Simulation summary

Compound  Space group  Case  Theory  Volume [Å³ per atom]  measured
high quartz (SiO$_{2}$)  -  -  non-SCC DFTB (tight binding)  13.0  volume 13.23 Å³/atom (diffraction)
ordered Hg$_{0.5}$Zn$_{0.5}$S  No. 186  +2.25% uniaxial strain along [1-100]  PET-OMAD-S+D3(BJ) (machine-learned potential)  21.6  -
CTiO$_{4}$  No. 65  -  PBE  8.5  -
LaGdO$_{3}$  No. 156  -  PBE  15.6  -
Sn$_{2}$ZnO$_{3}$  No. 12  -  SevenNet-l3i5 (machine-learned potential)  18.0  -
ordered Sn$_{0.125}$Ge$_{0.125}$Si$_{0.75}$O$_{2}$  No. 5  +2% biaxial strain in the (010) plane  PBEsol  15.7  -
Cu$_{2}$S  No. 63  -  r²SCAN  16.2  Cu2S (P43212): volume 15.02 Å³/atom (diffraction)
AuScPb$_{2}$  No. 225  -  r²SCAN  24.0  -
CoPd  No. 187  +1.5% uniaxial strain along [0001]  r²SCAN  13.2  -
ordered W$_{0.5}$Mo$_{0.5}$N  No. 194  -  PET-MAD-S 1.6 (machine-learned potential)  10.1  -
Sr$_{2}$CaTi$_{3}$O$_{9}$  No. 65  +2% uniaxial strain along [010]  MACE-MPA-0 (machine-learned potential)  12.2  -
BN  No. 187  at 2 GPa  r²SCAN+rVV10  8.4  BN (F-43m) at ambient pressure: volume 5.91 Å³/atom (diffraction)